First-principles data

Formula & Space group & Case & observed & Theory & Remark & Result \\
\hline
In$_3$Nb & I4/mmm & - & - & optB86b-vdW & - & enthalpy of formation 0.0 eV per atom \\
ZnCdMg$_2$Se$_4$ & Cm & - & - & DFT-PBEsol & - & electron effective mass 0.13 m0 \\
Zn$_3$CdS$_2$Te$_2$ & R3m & - & - & DFT-PBEsol & doubtful & average lattice thermal conductivity at 300 K 2.154 W m-1 K-1; c-axis lattice thermal conductivity at 300 K 1.181 W m-1 K-1 \\
InZr$_7$ & Fm$\bar{3}$m & - & - & WC & - & density of electronic states g(E) within roughly 0.2 eV on either side of the Fermi level 1.393 states/eV per atom \\
2H-copper(I) aluminate & P6$_3$/mmc & -0.8% biaxial strain in the (10-10) plane & unstrained CuAlO2 (rhombohedral delafossite, R-3m): highest zone-centre phonon = 767.2 cm⁻¹ (Raman spectroscopy) & HSEsol & without LO-TO splitting & top zone-centre optical mode 898 cm^-1 \\
Cd$_2$MgS$_3$ & P3m1 & - & - & hybrid DFT (HSE06) & - & lowest ω$_{opt}$(Γ) (< 0 if imaginary) 29.56 cm^-1 \\
SbB$_3$P$_2$As$_2$ & P3m1 & on the lattice of AlB3P2As2 & - & GFN1-xTB (tight binding) & without LO-TO splitting & top zone-centre optical mode 825 cm^-1 \\
Cs2LiAlCl6 & Fm-3m & at 1 GPa & - & G0W0+BSE & - & lowest direct exciton binding energy 0.817 eV; n$_{BSE}$(589 nm) 1.780 \\
Sn$_2$Ni$_3$Cu$_3$ & Fmmm & -1.5% biaxial strain in the (100) plane & - & DFT-PBEsol & - & lowest ω$_{opt}$(Γ) (< 0 if imaginary) 73.61 cm^-1 \\
GaZrSi & P$\bar{6}$m2 & - & - & OFR2 & - & V/N 17 Å³ per atom \\
BiInBa & P3m1 & - & - & PET-MAD-S 1.6 (machine-learned potential) & - & incompressibility 32 GPa \\
Ge$_2$Si & Imm2 & -3% uniaxial strain along [001] & - & DFT-PBEsol & - & V/N 21 Å³ per atom \\
PtNaPS$_2$O$_2$ & Ima2 & - & - & DFT (r2SCAN) & - & density ρ 3.671 g/cm3; average nearest-neighbor distance 1.911 Å; unit-cell parameter a 11.18 Å; cell parameter along the b axis 8.332 Å; c-axis length 6.704 Å; avg. distance from S to its 2 NNs 2.170 Å \\
disodium diselenide & P$\bar{1}$ & - & - & GW (G0W0@HSE06) & - & calculated direct band gap 3.248 eV \\
Cu$_2$VMoGe$_4$ & P4mm & - & - & DFT (r2SCAN) & - & enthalpy of formation 0.0 eV per atom \\
Au2BrI & P42cm & - & - & PBEsol+D3(BJ) & - & lowest ω$_{opt}$(Γ) (< 0 if imaginary) 19.78 cm^-1 \\
Ni$_3$Co & R$\bar{3}$m & +2.4% biaxial strain in the (0001) plane & unstrained Ni3Co (Fm-3m): saturation moment per atom = 0.9 μB (extrapolated to 0 K and infinite field, magnetic induction) & PBEsol+SOC & - & magnetization M 0.9 μB per atom \\
SrSnS2 & Cm & on the lattice of SrSnSe2 & - & hybrid DFT (HSE06) & - & calculated band gap E$_g$ 1.4 eV \\
B6O & R-3m & at 6 GPa & B6O (R-3m) at ambient pressure: density = 2.601 g/cm³; B6O (rhombohedral, R-3m) at ambient pressure: a = 5.37, c = 12.31 Å (hexagonal axes) & DFT (r2SCAN) & - & unit-cell parameter a 5.340 Å; c-axis length 12.15 Å; density ρ 2.686 g/cm3; average nearest-neighbor distance 1.564 Å; shortest O–neighbor distance in the first coordination shell 1.481 Å; longest O bond length in the first coordination shell 1.481 Å \\
In$_3$CuP$_2$Se$_2$ & P$\bar{4}$m2 & - & - & DFT-PBEsol & - & lowest ω$_{opt}$(Γ) (< 0 if imaginary) 46.85 cm^-1 \\
mercury selenogallate & P$\bar{4}$2m & - & - & revTPSS & - & V/N 26 Å³ per atom \\
AlYLu2O6 & R-3, No. 148 & - & - & DFT (r2SCAN) & without LO-TO splitting & top zone-centre optical mode 670 cm^-1 \\
Al$_2$In$_5$P$_4$As$_3$ & R3m & +0.8% biaxial strain in the (0001) plane & - & DFT-PBEsol & - & lowest ω$_{opt}$(Γ) (< 0 if imaginary) 28.93 cm^-1 \\
WVIr2 & P4/mmm & - & - & DFT (r2SCAN) & - & enthalpy of formation -0.4 eV per atom \\